With DFT (r2SCAN), we obtain for Th3Al2C2 in I4/mmm a calculated E_g of 0.0 eV.

With an optimally tuned hybrid with spin-orbit coupling, we obtain for Ag2GaBSe4 in I-4 a calculated E_g of 2.2 eV.

With DFT (r2SCAN), we obtain for Ba2CoNi4Ge4 in C2/m a calculated E_g of 0.0 eV.

With hybrid DFT (HSE06), we obtain for Cd3ZnSe4 in P-43m a calculated E_g of 1.7 eV.

Calculations on CaAl2Si2-type BaMg2As2 in P-3m1 with hybrid DFT (HSE06) yield a calculated E_g of 1.7 eV.

Calculations on Ge2Sb2Se5 in P-3m1 with hybrid DFT (HSE06) yield a calculated E_g of 0.5 eV.

Measurements on LaNi2P2 (I4/mmm) find a band gap of 0 eV (a metal, no gap). Calculations on LaNi2P2 in I4/mmm with DFT (PBEsol) yield a calculated E_g of 0.0 eV.

With hybrid DFT (HSE06), we obtain for MgP2 in Pna21 a calculated E_g of 2.0 eV.

Experimentally, ZnV2O6 (C2/m) has a band gap of 2.09 eV (powder, diffuse reflectance). With r2SCAN+U, we obtain for ZnV2O6 in Pbcn a calculated E_g of 2.5 eV.

With hybrid DFT (HSE06), we obtain for Li3SrCuN2 in I41md a calculated E_g of 1.3 eV.

Calculations on AlAsO3 in R-3 with hybrid DFT (HSE06) yield a calculated E_g of 5.5 eV.

With hybrid DFT (HSE06), we obtain for HgCd2O3 in R-3m a calculated E_g of 1.3 eV.

Experiment gives InAs (wurtzite, P63mc) a band gap of 0.44 eV (nanostructure, 300 K, polarized photocurrent spectroscopy). Calculations on wurtzite InAs with hybrid DFT (HSE06) yield a calculated E_g of 0.5 eV.

With r2SCAN+rVV10, we obtain for K2TeCl6 in P21/c a calculated E_g of 2.9 eV.

Calculations on BaPt2As2 in P-1 (without spin polarization) with DFT (r2SCAN) yield a calculated E_g of 0.0 eV.

With hybrid DFT (HSE06), we obtain for Na3Sc(BO3)2 in P21/c a calculated E_g of 5.6 eV.

With hybrid DFT (HSE06), we obtain for Ba2MgTe3 in Pnma a calculated E_g of 2.3 eV.

Calculations on CaGa2Se2S2 in R-3m with r2SCAN+rVV10 yield a calculated E_g of 1.2 eV.

With DFT (r2SCAN), we obtain for Th3TlC2 in P63/mmc a calculated E_g of 0.0 eV.

In experiments on SrS (Fm-3m), the band gap is 4.32 eV (an indirect gap, at an unstated temperature). With hybrid DFT (HSE06), we obtain for rock-salt SrS in Fm-3m a calculated E_g of 3.4 eV.

With hybrid DFT (HSE06), we obtain for Al(IO3)3 in P63 a calculated E_g of 4.9 eV.

Calculations on NaNbO2 in P63/mmc with hybrid DFT (HSE06) yield a calculated E_g of 2.3 eV.

Experiment gives LaAlO3 (R-3c) a band gap of 5.6 eV (single crystal, optical measurement). With evGW0, we obtain for cubic LaAlO3 in Pm-3m a calculated E_g of 5.6 eV.

With DFT (r2SCAN), we obtain for Dy3CrS6 in Pnnm (remark: 4f levels left out) a calculated E_g of 0.7 eV.